Computed values

In2S2Se(001) surface [C2/c, #15], film thickness 6.0 Å by DFT-r2SCAN => theoretical smallest direct gap 1.483 eV
Al2BaTe4(101) surface [P4/nbm, #125], film thickness 7.8 Å by HISS => theoretical smallest direct gap 2.919 eV
Pb4SSe2Te [R3m, #160] by HSE03 => theoretical smallest direct gap 0.790 eV
Ga2BN2P [Imm2, #44] by PBEsol+D3 => theoretical smallest direct gap 1.327 eV
Pb2Tl2Se3(110) surface [C2/m, #12], film thickness 4.1 Å by HISS => theoretical smallest direct gap 2.215 eV
germanium diarsenide [Pbam, #55], 2D sheet, 2 layers thick by HSE06+D3(BJ) => theoretical smallest direct gap 1.410 eV, hole mass (harmonic mean over directions) 0.754 m_e; vs observed: bulk GeAs2 (orthorhombic GeAs2 type, Pbam): band gap 1.06 eV
SnGe4Si(100) surface [I-4m2, #119], 8.2 Å layer with hydrogen surface passivation by DFT-HSE06 => theoretical smallest direct gap 1.511 eV, surface energy relative to the bulk and H2 molecules 0.250 J/m²
Ga3In2PAs4(010) surface [Imm2, #44], film thickness 10.2 Å by DFT-HSE06 => theoretical smallest direct gap 1.545 eV
RhNaRb2Br6, thin film exposing the (10-10) face, ≈13-Å-thick layer with the outermost Rb substituted by Cs, indices in the ordered crystal's lattice basis by DFT-HSE06 => theoretical smallest direct gap 3.204 eV
ZnCdSeTe [Cc, #9] by DFT-HSE06 => theoretical smallest direct gap 1.684 eV
ordered Ga0.5Al0.5N(010) surface [Cm, #8], film thickness 6.3 Å by rev-vdW-DF2 => theoretical smallest direct gap 2.277 eV
ThNAt [P4/nmm, #129], 2D sheet, 2 layers thick by optB86b-vdW => theoretical smallest direct gap 2.577 eV
SnPdSe4 [P2/m, #10], 2D sheet, 3 layers thick by r2SCAN+rVV10 => theoretical smallest direct gap 0.651 eV
Sn4PtS9Se [Cm], sheet, 2 layers by HISS => theoretical smallest direct gap 2.640 eV
Ga6P5Sb [Cm] by DFT-r2SCAN => theoretical smallest direct gap 1.074 eV
Nb2Ba2O7(110) surface [C2/m, #12], film thickness 6.2 Å by DFT-HSE06 => theoretical smallest direct gap 5.373 eV
Mo2SSe2Te [Cm, #8], 2D sheet, 1-layer-thick film by HISS => theoretical smallest direct gap 1.957 eV
BiBaLi(100) surface [P4/nmm, #129], film thickness 10.0 Å by DFT-r2SCAN => theoretical smallest direct gap 0.953 eV
alpha-ruthenium tetraphosphide by DFT (LDA) => theoretical smallest direct gap 0.800 eV; vs observed: band gap 0.38 eV (r, CdP4 type, powder, 300 to 500 K, thermal gap, twice the resistivity activation energy, resistivity vs temperature)
Cd2MgO3(100) surface [Cmc21, #36], film thickness 10.5 Å by sX-LDA => theoretical smallest direct gap 2.261 eV
Ag2GeTe3(100) surface [Imm2, #44], film thickness 8.9 Å by optB88-vdW => theoretical smallest direct gap 0.476 eV
BiSn3LiTe5(11-20) surface [R3m, #160], film thickness 6.6 Å by HSEsol => theoretical smallest direct gap 0.776 eV
PtSe2Br2 [C2/m, #12], 2D sheet, 2 layers thick by GW (G0W0 from r2SCAN) => theoretical smallest direct gap 2.023 eV
cesium hexafluoroiodate(V) [R-3, #148], (11-20)-oriented surface, film thickness 12.2 Å by DFT-HSE06 => theoretical smallest direct gap 5.451 eV
FrICl2 [R-3m], (10-10) surface, 10.9 Å film by DFT-HSE06 => theoretical smallest direct gap 3.475 eV
CuRbO2(100) surface [Cmcm, #63], film thickness 7.3 Å by DFT-PBEsol => theoretical smallest direct gap 0.566 eV
Ag3AsS4 [Pmn21], (100) surface, 3.9 Å film by DFT-HSE06 => theoretical smallest direct gap 2.718 eV
CsInBr3 [Fm-3m], (110) surface, 12.1 Å film by DFT-PBEsol => theoretical smallest direct gap 0.385 eV
CdAg2SiS4(100) surface [I-42m, #121], film thickness 13.8 Å by SCAN+rVV10 => theoretical smallest direct gap 1.133 eV; vs observed: bulk CdAg2SiS4 (Pmn21): band gap 2.56 eV (powder, diffuse reflectance)
SnPb4Te5(100) surface [Immm, #71], film thickness 9.1 Å by HSE03 => theoretical smallest direct gap 1.107 eV; vs observed: Pb0.8Sn0.2Te (alloy, Fm-3m): band gap 0.21 eV (300 K, p-type, near-surface region, from extrapolation of capacitance curve, electrolyte capacitance-voltage)
Sc2YLaO6(010) surface [Pmn21, #31], film thickness 11.5 Å by HISS+SOC => theoretical smallest direct gap 5.423 eV
Ga2InAsSb2 [Imm2, #44] by HISS => theoretical smallest direct gap 0.928 eV